| Crystal | Symmetry | Case | Functional | Remark | Result | expt. |
|---|---|---|---|---|---|---|
| PbHfO₃ (lead hafnium oxide) | R3c | Pb-site Ag, 1 in 6 | RS-DDH | - | theoretical widest gap in the density of states around E_F 3.186 eV; theoretical E_LUMO − E_HOMO 1.257 eV; M_tot per cell 1 Bohr magnetons; max. atomic spin moment m_s 0.227 Bohr magnetons | undoped PbHfO3 (perovskite, Pbam): band gap = 3.4 eV (optical measurement) |
| Mg₂LaTaN₄ | Pmn2₁ | N-site As (site 1 of 3), 1 in 16 | DD-r2SCANH | - | theoretical widest gap in the density of states around E_F 3.656 eV; theoretical E_LUMO − E_HOMO 3.656 eV | - |
| (101̄0) Sr₂RhGa₆ surface | P3̄m1 | 5.2 Å film | PBEsol | - | mean nearest-neighbour distance 2.664 Å; extent of the slab's atomic coordinates along the surface normal 3.536 Å; shortest interatomic distance d_min 2.478 Å | - |
| Ca₃Pd₈Au | R3m | - | SG4 | - | average DOS within approximately ±0.4 eV of the Fermi level 0.565 states/eV per atom | - |
| BaCuO2 | P3121 | - | PBEsol | - | C33 123.1 GPa; C44 34.22 GPa; isotropic Poisson ratio (VRH) 0.340; polycrystalline longitudinal sound velocity 4.514 km s⁻¹; speed of sound (shear waves, polycrystal) 2.220 km s⁻¹; θ_D from the mean sound velocity 295.5 K | - |
| Nb5Cr4Fe | P4/mmm | (101) surface, 12.0 Å film | r2SCAN+rVV10 | - | total magnetic moment per atom 0.58 μB per atom | - |
| Sb₂STe₂ | P2/m | 2D form, 1 layer | rev-vdW-DF2 | doubtful: differences from other cells or methods may come from unequal k-meshes, smearings or other settings | energy of cleavage 0.33 J/m² | - |
| CaAg₂GeSi | I4mm | neutral Si on the Ge site, 25-atom cell | r2SCAN-L | - | average DOS within approximately ±0.4 eV of the Fermi level 0.315 states/eV per atom | - |
| blue gold (AuIn₂) | - | In-site Ag, 1 in 16 | LDA | - | average DOS within approximately ±0.4 eV of the Fermi level 0.352 states/eV per atom | - |
| Tl₃CdSb | P2₁/m | - | r²SCAN | - | average DOS within approximately ±0.4 eV of the Fermi level 0.422 states/eV per atom | - |
| Ba₂Pt₅Au₅ | Pmmm | - | r2SCAN+SOC | - | average DOS within approximately ±0.4 eV of the Fermi level 0.455 states/eV per atom | - |
| Y₂Cu₃GaGe₄ | P4̄m2 | neutral Ge on the Cu site (4-fold site), 30-atom cell | PBEsol | - | average DOS within approximately ±0.4 eV of the Fermi level 0.339 states/eV per atom | - |
| L10 CoPt | - | Pt-site Y, 1 in 16 | MACE-MPA-0 (machine-learned potential) | - | substitution energy 0.15 eV | - |
| La6AuGa | C2/m | Zn substituting for Au, 1 in 4 | r²SCAN | - | average DOS within approximately ±0.4 eV of the Fermi level 0.960 states/eV per atom | - |
| (100) BaAg₂In₂ surface | P4/nmm | 7.2 Å film | r2SCAN+SOC | - | average DOS within approximately ±0.2 eV of the Fermi level 0.701 states/eV per atom | - |
| La₄BiTe₇ | P4̄m2 | neutral Te vacancy (site 4 of 5), 24-atom cell | r²SCAN | - | average DOS within approximately ±0.4 eV of the Fermi level 0.286 states/eV per atom | - |